Simulation summary

HgS2W (R3m) by hybrid DFT (HSE06) -> calculated min. direct gap 0.34 eV
TcBr3 (Pmmn) by hybrid DFT (HSE06) -> calculated min. direct gap 1.53 eV, calculated fundamental gap including spin–orbit effects 1.51 eV
MgNbO3 (R-3) by DFT (r2SCAN) -> calculated min. direct gap 0.51 eV
grossite Al4CaO7 by hybrid DFT (HSE06) -> calculated min. direct gap 5.83 eV
FInO4PTl (Pna21) by hybrid DFT (HSE06) -> calculated min. direct gap 5.43 eV, mass density 5.70 g cm⁻³, energy above the convex hull of competing phases -32 meV per atom
CsI2K (P4/mmm) by hybrid DFT (HSE06) -> calculated min. direct gap 4.91 eV
NaAsSe2 (Cc) by hybrid DFT (HSE06) -> calculated min. direct gap 1.82 eV; vs expt.: NaAsSe2 (gamma, monoclinic Pc): band gap 1.87 eV (powder, 300 K, diffuse reflectance)
AgCuO2 (I41/a) by r2SCANh -> calculated min. direct gap 1.08 eV, mass density 7.24 g cm⁻³, energy above the convex hull of competing phases 61 meV per atom
BeCu2SnTe4 (I-4) by hybrid DFT (HSE06) -> calculated min. direct gap 0.99 eV, calculated fundamental gap including spin–orbit effects 0.53 eV
Gd2S3-type O3Y2 (Pnma) by hybrid DFT (HSE06) -> calculated min. direct gap 4.27 eV; vs expt.: O3Y2 (Ia-3): band gap 5.6 eV (approximate)
AgCu2Sc3Se5Te (P31m) by hybrid DFT (HSE06) -> calculated min. direct gap 2.21 eV
InTa2O4F3 (P4mm) by hybrid DFT (HSE06) -> calculated min. direct gap 3.63 eV
KLuMo2O8 (Pbcn) by hybrid DFT (HSE06) -> calculated min. direct gap 4.98 eV
F6GaTm (Fm-3m) by hybrid DFT (HSE06) (remark: 4f levels left out) -> calculated min. direct gap 8.95 eV, calculated fundamental gap including spin–orbit effects 8.94 eV
As10Co5Ni5Sc5TiZr4 (R3m) by DFT (r2SCAN) -> calculated min. direct gap 0.16 eV
Be3N10Si5Zn2 (Pna21) by hybrid DFT (HSE06) -> calculated min. direct gap 6.57 eV, mass density 4.02 g cm⁻³, energy above the convex hull of competing phases 26 meV per atom
CdP2Sn chalcopyrite by hybrid DFT (HSE06) -> calculated min. direct gap 1.20 eV, calculated fundamental gap including spin–orbit effects 1.19 eV; vs expt.: band gap 1.2 eV, band gap 1.15 eV (chalcopyrite)
BBe2CN3O (P1) by hybrid DFT (HSE06) -> calculated min. direct gap 4.75 eV
N2O5Zr4 (I4cm) by hybrid DFT (HSE06) -> calculated min. direct gap 3.74 eV
MoO3 (P2/c) by hybrid DFT (HSE06) -> calculated min. direct gap 3.15 eV; vs expt.: MoO3 (orthorhombic alpha-MoO3, Pnma): smallest direct gap 3.2 eV (nanostructure, diffuse reflectance spectroscopy)
AlCNSi (Pmc21) by hybrid DFT (HSE06) -> calculated min. direct gap 3.94 eV
BrIZr (R3m) by hybrid DFT (HSE06) -> calculated min. direct gap 1.78 eV
BeGa2O4 (I-42d) by HSEsol -> calculated min. direct gap 4.83 eV, mass density 5.13 g cm⁻³, energy above the convex hull of competing phases 46 meV per atom
Cu3Re6S5Se3Te3Tl (R3c) by DFT (r2SCAN) -> calculated min. direct gap 0.97 eV
Au2BaSnTe4 (C2221) by hybrid DFT (HSE06) -> calculated min. direct gap 0.98 eV
AlSe (P63/mmc) by HSE06+D3 -> calculated min. direct gap 3.05 eV, calculated fundamental gap including spin–orbit effects 1.60 eV, mass density 3.69 g cm⁻³, energy above the convex hull of competing phases 40 meV per atom
Bi2GeS4 (Pnma) by DFT (r2SCAN) -> calculated min. direct gap 1.22 eV
BiS3Sb (R3m) by hybrid DFT (HSE06) -> calculated min. direct gap 1.04 eV
FMgPSr (P4/nmm) by hybrid DFT (HSE06) -> calculated min. direct gap 2.47 eV, mass density 3.38 g cm⁻³, energy above the convex hull of competing phases 30 meV per atom
AlIn4LiS5Se3 (R3m) by hybrid DFT (HSE06) -> calculated min. direct gap 1.49 eV
Ag6Cd3As4Se9S3 (R3) by hybrid DFT (HSE06) -> calculated min. direct gap 1.61 eV, calculated fundamental gap including spin–orbit effects 1.56 eV
BeP2Si (Pna21) by hybrid DFT (HSE06) -> calculated min. direct gap 2.08 eV